{"compound": "In2Ga3P2As3", "space_group": "Cm", "system": "ε_biax = +1% in the (010) plane", "method": "MACE-MPA-0 (machine-learned potential)", "cell volume per atom [Å3/atom]": 25.1}
{"compound": "BiSbTe3", "space_group": "P2/m", "system": "+2% uniaxial strain parallel to [010]", "method": "vdW-DF-cx", "cell volume per atom [Å3/atom]": 33.8}
{"compound": "ZrWS2", "space_group": "Pmm2", "system": "-3% uniaxial strain parallel to [010]", "method": "PBE", "cell volume per atom [Å3/atom]": 15.9}
{"compound": "Cu2O", "space_group": "Pn-3m", "system": "at 6 GPa", "experiment": "Cu2O (Pn-3m) at ambient pressure: volume 12.96 Å³/atom (diffraction)", "method": "rigid-ion Morse (force field)", "cell volume per atom [Å3/atom]": 12.4}
{"compound": "2H-WSSe", "method": "PBE+D3(BJ)", "cell volume per atom [Å3/atom]": 18.6}
{"compound": "Cd2Mg3S4Te", "space_group": "R3m", "method": "PW91", "cell volume per atom [Å3/atom]": 26.5}
{"compound": "In5PAs4", "space_group": "Cm", "method": "AM05", "cell volume per atom [Å3/atom]": 28.3}
{"compound": "vacancy-ordered double perovskite Rb2TeCl6", "space_group": "Fm-3m", "system": "-2.4% biaxial strain in the (001) plane", "experiment": "unstrained Rb2TeCl6 (Fm-3m): volume 29.77 Å³/atom (diffraction)", "method": "PET-MAD-S 1.6 (machine-learned potential)", "cell volume per atom [Å3/atom]": 29.5}
{"compound": "LaLuAl2O6", "space_group": "I-42m", "method": "PBE", "cell volume per atom [Å3/atom]": 10.7}
{"compound": "Hg6S3SeTe2", "space_group": "P3m1", "method": "PW91", "cell volume per atom [Å3/atom]": 29.7}
{"compound": "YInAl2N4", "space_group": "C2/m", "method": "r2SCAN", "cell volume per atom [Å3/atom]": 10.9}
{"compound": "rock salt rubidium chloride", "experiment": "volume 35.63 Å³/atom (diffraction)", "method": "r2SCAN", "cell volume per atom [Å3/atom]": 36.1}
{"compound": "CuPt-ordered GaAlAs2", "space_group": "R3m", "system": "+3% uniaxial strain parallel to [1-100]", "method": "PET-OMat-S (machine-learned potential)", "cell volume per atom [Å3/atom]": 24.1}
{"compound": "Co3Cu2", "space_group": "Immm", "system": "-1.6% uniaxial strain along [100]", "method": "MACE-MPA-0 (machine-learned potential)", "cell volume per atom [Å3/atom]": 11.3}
{"compound": "Al2NP", "space_group": "R3m", "system": "ε_biax = +0.75% in the (0001) plane", "method": "PBE", "cell volume per atom [Å3/atom]": 15.5}
{"compound": "Re2Al", "space_group": "I4/mmm", "method": "PET-OMat-S (machine-learned potential)", "cell volume per atom [Å3/atom]": 14.5}
{"compound": "Hf2Ti3VN6", "space_group": "Cm", "method": "SevenNet-0 (machine-learned potential)", "cell volume per atom [Å3/atom]": 10.3}
{"compound": "Co4HfZrSi4", "space_group": "C2/m", "system": "-3% uniaxial strain parallel to [100]", "method": "PBEsol", "cell volume per atom [Å3/atom]": 13.0}
{"compound": "Cd6Sb3As", "space_group": "R-3m", "method": "PBEsol", "cell volume per atom [Å3/atom]": 28.8}
{"compound": "SnGe", "space_group": "P3m1", "system": "ε_biax = +1.2% in the (0001) plane", "method": "GFN1-xTB (tight binding)", "cell volume per atom [Å3/atom]": 29.0}
{"compound": "CsCl-type ScRu", "system": "+1.5% uniaxial strain parallel to [110]", "experiment": "unstrained ScRu (Pm-3m): volume 16.43 Å³/atom (diffraction)", "method": "PBE", "cell volume per atom [Å3/atom]": 16.6}
{"compound": "PbHfS3", "space_group": "Pm-3m", "experiment": "PbHfS3 (Pnma): volume 23.40 Å³/atom (diffraction)", "method": "r2SCAN", "cell volume per atom [Å3/atom]": 24.1}
{"compound": "rock salt indium antimonide", "system": "-1% uniaxial strain parallel to [111]", "experiment": "unstrained InSb (F-43m): volume 33.85 Å³/atom (diffraction)", "method": "PBEsol", "cell volume per atom [Å3/atom]": 27.5}
{"compound": "Sr2CrVO6", "space_group": "P4/mmm", "system": "P4/mmm order with 67% unlike pairs", "method": "PET-OMat-S (machine-learned potential)", "cell volume per atom [Å3/atom]": 11.9}